DFT results

In experiments on Ni (Fm-3m), the C12 is 147.3 GPa (single crystal, 293 K, adiabatic), the C44 is 124 GPa (single crystal, resonant frequency in saturating field), the ordered moment is 0.62 μB (for Ni, neutron scattering), the transverse speed of sound is 2990 m/s and the Debye temperature is 375 K (fcc, mean value).
Task: estimate the PBE result for fcc Ni.
Answer: elastic constant C$_{12}$ 158.1 GPa, elastic constant C$_{44}$ 129.5 GPa, largest on-site spin moment 0.628 Bohr magnetons, polycrystalline transverse sound velocity 3.233 km s⁻¹ and elastic Debye temperature θ$_D$ 484.8 K

Experimentally, Fe (Im-3m) has a C12 of 136 GPa (single crystal, 300 K), a C44 of 117.83 GPa (single crystal, 300 K) and an ordered moment of 2.22 μB (bcc, for Fe, polarised neutron diffraction).
Q: What does PBE give for bcc Fe (Im-3m)?
A: The elastic constant C$_{12}$ is 152.1 GPa, the elastic constant C$_{44}$ is 97.56 GPa and the largest on-site spin moment is 2.162 Bohr magnetons.

In the lab, Co (Fm-3m) shows a C12 of 160 GPa (298 K) and a C44 of 92 GPa (298 K). In the lab, Co (cubic close-packed (fcc), nanocrystalline, Fm-3m) shows an ordered moment of 1.8 μB (film, 21.6 nm, for Co, 300 K, SQUID magnetometry).
Q: What does PBE give for fcc Co?
A: The elastic constant C$_{12}$ is 185.4 GPa, the elastic constant C$_{44}$ is 143.9 GPa and the largest on-site spin moment is 1.682 Bohr magnetons.